{"formula": "rhombohedral CsGeBr3", "sg": "R3m, No. 160", "case": "+1% biaxial strain in the (0001) plane", "xc": "GW (G0W0 from PBE)", "calculated lowest direct band-gap energy E_dir [eV]": 2.740}
{"formula": "galena (PbS)", "sg": "Fm-3m", "xc": "B3LYP", "calculated lowest direct band-gap energy E_dir [eV]": 1.529, "lab value": "smallest direct gap 0.41 eV (rocksalt, 300 K)"}
{"formula": "Zn8S2Se3Te3", "sg": "Pm", "xc": "PBEsol+D3(BJ)", "calculated lowest direct band-gap energy E_dir [eV]": 0.395}
{"formula": "AlLiTe2", "sg": "R3m, No. 160", "xc": "r2SCANh", "calculated lowest direct band-gap energy E_dir [eV]": 1.357}
{"formula": "GeZrSi2O8", "sg": "I-4m2, No. 119", "xc": "PBE0@PBE", "calculated lowest direct band-gap energy E_dir [eV]": 3.571}
{"formula": "B1 RbI", "xc": "hybrid DFT (HSE06)", "calculated lowest direct band-gap energy E_dir [eV]": 4.615, "lab value": "band gap 6.1 eV (rocksalt)"}
{"formula": "ordered CdS0.5Se0.5", "sg": "P3m1, No. 156", "case": "on the lattice of Hg2SSe", "xc": "DFT-PBE", "calculated lowest direct band-gap energy E_dir [eV]": 0.591}
{"formula": "VLi7As4", "sg": "C2/c, No. 15", "case": "+2.4% shear strain between [100] and [010]", "xc": "DFT-PBE", "calculated lowest direct band-gap energy E_dir [eV]": 1.030}
{"formula": "AlInO3", "sg": "R3c, No. 161", "case": "+1.5% biaxial strain in the (0001) plane", "xc": "rSCAN", "calculated lowest direct band-gap energy E_dir [eV]": 2.922}
{"formula": "InGa2B3N6", "sg": "P3m1", "case": "at 4.5 GPa", "xc": "DFT (LDA)", "calculated lowest direct band-gap energy E_dir [eV]": 0.622}
{"formula": "AlB5As6", "sg": "Pm, No. 6", "case": "+3% biaxial strain in the (100) plane", "xc": "GLLB-SC", "calculated lowest direct band-gap energy E_dir [eV]": 1.192}
{"formula": "rocksalt MgS", "xc": "PBE0@PBE", "calculated lowest direct band-gap energy E_dir [eV]": 5.592}
{"formula": "AgLaOS", "sg": "I-4m2, No. 119", "xc": "HSE03", "calculated lowest direct band-gap energy E_dir [eV]": 2.435}
{"formula": "Al2GaPAs2", "sg": "P3m1, No. 156", "case": "+2.25% biaxial strain in the (0001) plane", "xc": "HSE06@PBE", "calculated lowest direct band-gap energy E_dir [eV]": 1.403}
{"formula": "cubic perovskite SnPbO3", "sg": "Pm-3m, No. 221", "xc": "HSE06@PBE", "calculated lowest direct band-gap energy E_dir [eV]": 3.832, "lab value": "SnPbO3 (Fd-3m): band gap 2.8 eV (powder, UV-vis diffuse reflectance)"}
{"formula": "LuYSi2O7", "sg": "C2/m, No. 12", "case": "-0.5% biaxial strain in the (100) plane", "xc": "HSE06@PBE", "calculated lowest direct band-gap energy E_dir [eV]": 6.685}